First-principles data

ScInO3 [No. 12]
functional: GGA-PBEsol
effective mass of electrons: 0.42 m₀

orthorhombic GeSe
functional: rev-vdW-DF2
a-axis length: 11.00 Å
length of lattice vector b: 3.891 Å
cell length c: 4.381 Å
crystal density: 5.369 g/cm3
nearest-neighbor distance averaged over all atoms: 2.589 Å
Se–neighbour distance averaged over the 3 closest atoms: 2.603 Å
experiment: a = 10.842, b = 3.839, c = 4.395 Å (295 K, powder XRD, on the paper's own axes), density 5.6 g/cm³ (orthorhombic, 298 K)

(11-20)-oriented PbSi9 surface [No. 160], film thickness 7.9 Å
functional: r²SCAN
density of states at the Fermi level: 0.255 states/eV per atom

CuAu7 [No. 225]
functional: GGA-PBE
DOS within ~0.4 eV of EF: 0.318 states/eV per atom
G_Hill: 25.82 GPa
Hill Young's modulus EH: 72.99 GPa
elastic tensor component C11: 160.6 GPa
elastic tensor component C12: 130.6 GPa
elastic tensor component C44: 37.17 GPa